| compound | symmetry | case | functional | atomic volume [Å³/atom] | measured |
|---|---|---|---|---|---|
| tetragonal tantalum monoarsenide | I4₁md | +1.6% biaxial strain in the (001) plane | r2SCAN | 17.7 | - |
| tetragonal Sc-Cu-Al compound ScCu₄Al₈ | I4/mmm | - | PET-MAD-S 1.6 (machine-learned potential) | 14.5 | - |
| orthorhombic TaWCN | Pmm2 | - | MACE-MPA-0 (machine-learned potential) | 10.6 | - |
| monoclinic Ga₃P₂As | Cm | Cm order | PBE | 22.2 | - |
| hexagonal tantalum niobium nitride (TaNbN₂) | P6̄ | -2.4% biaxial strain in the (0001) plane | PBEsol | 10.9 | - |
| monoclinic Ge₃SiO₈ | C2 | -1% biaxial strain in the (001) plane | PET-MAD-S 1.6 (machine-learned potential) | 14.3 | - |
| MnS2 | Pnnm | +1.5% biaxial strain in the (001) plane | SevenNet-l3i5 (machine-learned potential) | 14.3 | unstrained MnS2 (Pa-3): volume 18.76 Å³/atom (diffraction) |
| monoclinic Cd₅S₄Se | Cm | - | PBEsol | 25.5 | - |
| trigonal indium aluminum nitride (In₂AlN₃) | P3m1 | +2% biaxial strain in the (10-10) plane | PBEsol | 14.1 | - |
| monoclinic cadmium zinc selenide (Cd₃ZnSe₄) | Pm | +2.4% uniaxial strain along [100] | r2SCAN | 27.5 | - |
| trigonal Si₃Ge₂Sn | P3m1 | -1% uniaxial strain along [0001] | PBE | 23.7 | - |
| hexagonal lead cadmium telluride (PbCdTe₂) | P6̄m2 | - | rev-vdW-DF2 | 41.5 | - |